Computed values

With DFT-r2SCAN, we obtain for InAgCu3 (Cm) an a of 8.066 Å, a b lattice parameter of 4.097 Å, a lattice parameter c of 5.625 Å, a crystal density of 9.429 g/cm3, an average nearest-neighbour interatomic distance of 2.587 Å and an angle β between the conventional lattice vectors a and c of 128.5 °.

Calculations on trigonal AgC2N3 (P3121) (+2% uniaxial strain along [1-100]) with DFT-r2SCAN (remark: doubtful: two programs disagree under PBEsol) yield an a of 3.576 Å and a lattice parameter c of 23.76 Å. As measured, unstrained AgC2N3 (P3121) has a = 3.599, c = 22.859 Å (single crystal, 293 K, single-crystal X-ray diffraction).

Calculations on SnSc3C (Pm-3m) with DFT-r2SCAN yield an a of 4.523 Å, a crystal density of 4.767 g/cm3 and an average nearest-neighbour interatomic distance of 2.449 Å. Experimentally, it has a = 4.516 Å (cubic antiperovskite).

Calculations on RuNi (P-3m1) with DFT-r2SCAN yield an a of 2.647 Å, a lattice parameter c of 8.052 Å, a crystal density of 10.86 g/cm3 and an average nearest-neighbour interatomic distance of 2.496 Å.

Calculations on Hf2N2O (C2/m) with DFT-HSE06 yield an a of 10.46 Å, a b lattice parameter of 4.241 Å, a lattice parameter c of 6.772 Å, a crystal density of 9.837 g/cm3, an average nearest-neighbour interatomic distance of 2.083 Å and an angle β between the conventional lattice vectors a and c of 115.7 °.

With DFT-r2SCAN, we obtain for Zn2Ba2AsSbF2 (P4mm) an a of 4.336 Å, a lattice parameter c of 9.711 Å, a crystal density of 5.823 g/cm3 and an average nearest-neighbour interatomic distance of 2.642 Å.

With DFT-r2SCAN, we obtain for Ti2SiGe (Cmmm) an a of 3.661 Å, a b lattice parameter of 4.398 Å, a lattice parameter c of 7.559 Å, a crystal density of 5.360 g/cm3 and an average nearest-neighbour interatomic distance of 2.607 Å.

Calculations on InGaBP3 (P63mc) (-2% biaxial strain in the (0001) plane) with DFT-r2SCAN yield an a of 3.652 Å, a lattice parameter c of 19.10 Å, a crystal density of 4.339 g/cm3, an average nearest-neighbour interatomic distance of 2.199 Å, a shortest Ga–neighbor distance in the first coordination shell of 2.296 Å and a largest Ga–ligand distance in the first coordination shell of 2.304 Å.